{"compound": "tantalum niobium germanide (TaNb2Ge2)", "space_group": "P4/mbm", "method": "PET-MAD-S 1.6 (machine-learned potential)", "enthalpy of formation [eV atom⁻¹]": -0.45}
{"compound": "Ga4Al4Te3Se5", "space_group": "P3m1", "system": "antimony on the tellurium site (site 1 of 3), substituted fraction x = 1/9", "method": "MACE-MPA-0+D3(BJ) (machine-learned potential)", "substitutional energy [eV]": 1.01}
{"compound": "Ba2CuNi3P8", "space_group": "P-4m2", "method": "PET-OMat-S (machine-learned potential)", "K0 [GPa]": 93}
{"compound": "BaTeSe2(001) surface", "space_group": "C2/c", "system": "7.2-Å-thick slab", "method": "HSE12", "theoretical electronic band gap [eV]": 1.48}
{"compound": "calcium iron nitride (Ca3FeN3)", "space_group": "Cmcm", "system": "(001) slab, 7.4-Å-thick slab", "method": "MS1", "remark": "doubtful: it includes the strain energy of another functional's geometry", "surface energy [J m-2]": 0.81}
{"compound": "InAl3GaBP6", "space_group": "Cm", "method": "GFN1-xTB (tight binding)", "V/N [Å3/atom]": 20.7}
{"compound": "PdNi2 intermetallic", "space_group": "P-3m1", "method": "vdW-DF2", "magnetic moment per atom [μ_B/atom]": 0.49}
{"compound": "Cr2Co2Ni3Pt intermetallic", "space_group": "Fmmm", "method": "DFT-PBEsol", "remark": "doubtful", "theoretical electronic band gap [eV]": 0.00}
{"compound": "barium lead hafnium oxide (BaPbHf2O6)", "space_group": "Amm2", "system": "neutral missing oxygen atom (2-fold site), cell size N_atoms = 30", "method": "DFT-HSE06", "average outward relaxation of the first-neighbor shell around the defect [Å]": 0.061, "maximum host-atom displacement [Å]": 0.819}
{"compound": "InGaNAs(11-20) surface", "space_group": "R3m", "system": "3.7-Å-thick slab", "method": "HISS", "theoretical electronic band gap [eV]": 2.53}
{"compound": "NiPt3Ag2Cu2Al8", "space_group": "Fmm2", "method": "EAM (force field)", "K0 [GPa]": 105}
{"compound": "barium zirconium titanium oxide (Ba2ZrTiO6)", "space_group": "Fm-3m", "system": "neutral antisite barium on the titanium sublattice, cell size N_atoms = 40", "lab value": "undoped Ba2ZrTiO6 (alloy, Pm-3m): band gap = 3.3 eV (diffuse reflectance)", "method": "DSH+SOC", "theoretical largest energy gap near the Fermi level [eV]": 4.958, "theoretical gap between the highest occupied and lowest unoccupied levels [eV]": 4.958}
{"compound": "manganese nickel fluoride (MnNiF6)", "space_group": "R-3", "system": "(11-20) slab, 4.9-Å-thick slab", "method": "LDA+U", "maximum site-projected spin moment [Bohr magnetons]": 3.675}
{"compound": "strontium ruthenium oxide (Sr2Ru3O8)", "space_group": "C2/m", "system": "(110) slab, 10.8-Å-thick slab", "method": "DFT-r2SCAN", "IP [eV]": 3.81}
{"compound": "1T-titanium(IV) telluride", "space_group": "P-3m1", "system": "chromium on the titanium site, substituted fraction x = 1/9", "method": "rev-vdW-DF2", "lattice parameter a [Å]": 3.753, "length of lattice vector c [Å]": 6.501, "mean dopant–neighbour distance over the 6 closest atoms [Å]": 2.724, "relative change in mean atomic volume [%]": -0.296}
{"compound": "Zn2SnSiN4", "space_group": "Pmn2_1", "method": "TASK", "electron effective mass m* [m_0]": 0.25}
{"compound": "Co2Ni7 intermetallic", "space_group": "P-31m", "system": "(11-20) slab, 8.5-Å-thick slab", "method": "MACE-MPA-0 (machine-learned potential)", "surface energy [J m-2]": 2.64}
{"compound": "RbMoPO5Cl", "space_group": "P4/nmm", "lab value": "ordered moment = 0.53 μB (for Mo, at 1.5 K, by neutron diffraction, on a powder)", "method": "DFT (LDA)", "maximum site-projected spin moment [Bohr magnetons]": 0.759}
{"compound": "Li2YO6I", "space_group": "R-3", "system": "(11-20) surface, 5.1 Å film", "method": "DFT-PBEsol", "IP [eV]": 6.07}
{"compound": "yttrium copper oxide (Y3CuO)", "space_group": "Cmcm", "system": "neutral missing copper atom, cell size N_atoms = 30", "method": "DFT-HSE06", "D(E) averaged from about 0.4 eV below to about 0.4 eV above EF [states/eV per atom]": 0.639}
{"compound": "TaCo2Al", "space_group": "Fm-3m", "system": "Re substituting for Ta, 1 in 8", "method": "DFT-HSE06", "D(E) averaged from about 0.4 eV below to about 0.4 eV above EF [states/eV per atom]": 0.139, "spin polarization P close to the Fermi level [%]": 85.82, "net spin magnetisation per cell [Bohr magnetons]": 18, "maximum site-projected spin moment [Bohr magnetons]": 1.464}
{"compound": "SrMgZn2F8", "space_group": "Cmmm", "system": "(010) surface, 7.0 Å film", "method": "vdW-DF3-opt1", "IP [eV]": 8.16}
{"compound": "V3Al", "space_group": "Pm-3n", "method": "r2SCAN+D3(BJ)-ATM", "D(E) averaged from about 0.4 eV below to about 0.4 eV above EF [states/eV per atom]": 1.414}
{"compound": "disodium diselenide(11-20) surface", "space_group": "P6_3/mmc", "system": "4.7-Å-thick slab", "method": "HISS", "remark": "doubtful: it includes the strain energy of another functional's geometry", "surface energy [J m-2]": 0.31}
{"compound": "V3Ru4Ni intermetallic", "space_group": "I4/mmm", "system": "(100) slab, 8.4-Å-thick slab", "method": "DFT-r2SCAN", "mean nearest-neighbour distance [Å]": 2.458, "film thickness t from the outermost nuclear positions [Å]": 6.575, "closest atom–atom distance [Å]": 2.373}
{"compound": "Sr4SbTe3", "space_group": "Pm-3m", "system": "neutral Te vacancy, 32-atom cell", "method": "DFT-r2SCAN", "D(E) averaged from about 0.4 eV below to about 0.4 eV above EF [states/eV per atom]": 0.459}
{"compound": "YPd2Sn intermetallic", "space_group": "P6_3/mmc", "lab value": "YPd2Sn (Fm-3m): band gap = 0 eV (a metal, no gap)", "method": "DFT-PBEsol", "theoretical electronic band gap [eV]": 0.00}
{"compound": "Mg2HfZrRh4 intermetallic", "space_group": "P4/mmm", "system": "neutral missing magnesium atom (site 1 of 2), cell size N_atoms = 32", "method": "DFT-HSE06", "D(E) averaged from about 0.4 eV below to about 0.4 eV above EF [states/eV per atom]": 0.215}
{"compound": "TiNbMo6 intermetallic", "space_group": "Amm2", "system": "neutral hydrogen interstitial defect, relative to the pure elements, supercell of 32 atoms", "method": "r2SCAN+SOC", "remark": "doubtful: it includes the strain energy of another functional's geometry", "formation energy [eV]": 0.05}
{"compound": "La4GeSb", "system": "(001) film, about 9 Å thick (on the ordered crystal's own axes), with As for the outermost Sb", "method": "DFT-PBEsol", "mean nearest-neighbour distance [Å]": 3.001, "out-of-plane distance between the outermost atoms [Å]": 6.611, "distance from a substituted site to the nearest host atom in the film [Å]": 2.919}
{"compound": "Sc5SbTe5", "space_group": "P-1", "system": "neutral Te vacancy (site 2 of 3), 33-atom cell", "method": "rMS-RPBEl", "D(E) averaged from about 0.4 eV below to about 0.4 eV above EF [states/eV per atom]": 0.452}
{"compound": "Y2TeSe2", "space_group": "C2/m", "method": "DFT-r2SCAN", "enthalpy of formation [eV atom⁻¹]": -2.04}